Calculated properties

Q: What does HSE06 give for a sheet of CdGeBr6?
A: The EA is 5.06 eV.

Task: estimate the PBEsol+U result for Mg3Zn2CdO6 (space group P31m).
Answer: c33 164.1 GPa, c44 39.39 GPa, isotropic Poisson ratio (VRH) 0.360, speed of sound (longitudinal, polycrystalline) 6.206 km/s, polycrystalline shear wave velocity 2.902 km/s and Debye temperature ΘD from the average sound velocity 419.1 K

Q: What does PET-OMat-S (machine-learned potential) give for Ta2VCN2 (space group #38) (remark: without LO-TO splitting)?
A: The highest optical phonon frequency at Γ is 724 cm^-1.

Q: What does PBEsol give for Cd6S4SeTe (space group P3m1)?
A: The lowest zone-center optical phonon frequency (negative if imaginary) is 19.98 cm^-1.

Q: What does PBEsol give for Ba2PbTi3O9 (space group #123)?
A: The E_form is -2.94 eV per atom.

Task: estimate the PBEsol result for TlSe-type InGaSe2 (space group I4/mcm) (-0.75% biaxial strain in the (110) plane).
Answer: cell volume per atom 24.3 Å^3/atom

Task: estimate the PBE result for AgAlTe2 (space group I-42d) (+0.8% biaxial strain in the (001) plane) (remark: doubtful).
Answer: mean high-frequency relative permittivity 8.836 and orientationally averaged refractive index in the long-wavelength limit 2.973

Task: estimate the LAK result for CuPt-ordered Ga2AsSb (space group #160) (remark: doubtful: it includes the strain energy of another functional's geometry).
Answer: E_form -0.35 eV per atom

Q: What does GW (G0W0 from PBE) give for HfTi3O8 (space group #115)?
A: The computed energy gap is 3.76 eV.

Task: estimate the PBEsol result for MgFe2O4 (space group #141) (+2.4% (100) biaxial strain, out-of-plane dimension fixed) (remark: doubtful).
Answer: strain energy 12.49 meV atom⁻¹

When ZnTe (F-43m) is measured, the band gap is 2.2 eV (cubic, 298 K).
Task: estimate the r2SCAN result for ZnTe (space group F-43m).
Answer: computed energy gap 1.86 eV

Q: What does PBE+U give for LiCrRhO4 (space group #74)?
A: The maximum atom-resolved spin moment is 2.920 μ_B.

Task: estimate the r2SCAN result for Ga3AsSb2 (space group Imm2).
Answer: lowest zone-center optical phonon frequency (negative if imaginary) 64.49 cm^-1

Q: What does PBEsol give for Be3GaPBi2 (space group P-6m2) (on the lattice of Be3InPBi2)?
A: The computed energy gap is 0.00 eV.

Q: What does LDA give for Zr3Hf2O10 (space group C2/m) (on the lattice of Zr3Ti2O10)?
A: The electron effective mass is 0.73 m_e.

Q: What does GFN1-xTB (tight binding) give for In2GaN3 (space group #8) (under biaxial strain of -0.5% in the (010) plane)?
A: The strain energy is 0.364 meV atom⁻¹ and the average in-plane stress (tensile positive) is -0.747 GPa.

Q: What does PET-MAD-S 1.6 (machine-learned potential) give for NbReSSe3 (space group #156) (remark: doubtful: it includes the strain energy of another functional's geometry)?
A: The E_form is -0.59 eV per atom.

Q: What does PBEsol give for NaCl-type HfC?
A: The cell volume per atom is 12.2 Å^3/atom.

Task: estimate the PBE result for Al3Ga3N4As2 (space group Amm2).
Answer: computed energy gap 0.00 eV

Q: What does PBE give for Ga3Al5N8 (space group #156) (ordered, space group P3m1, 25% unlike pairs) (remark: doubtful: it includes the strain energy of another functional's geometry)?
A: The E_form is -1.17 eV per atom.

Task: estimate the HSE06@PBE result for a sheet of PtO2 (-1.6% biaxial strain in its plane).
Answer: computed energy gap 3.46 eV

Experimentally, Bi2Se3 (R-3m) has a highest zone-centre phonon of 172.5 cm⁻¹ (Raman).
Task: estimate the GFN1-xTB (tight binding) result for rhombohedral Bi2Se3 (remark: without LO-TO splitting).
Answer: highest optical phonon frequency at Γ 208 cm^-1

Task: estimate the PBEsol result for TaNbO4 (space group Cmmm) (at 20 GPa).
Answer: N(E) within ~0.2 eV of EF 0.422 states/eV per atom

Q: What does PBEsol give for AgPb2Sn2 (space group Ccc2)?
A: The N(E) within ~0.2 eV of EF is 0.486 states/eV per atom.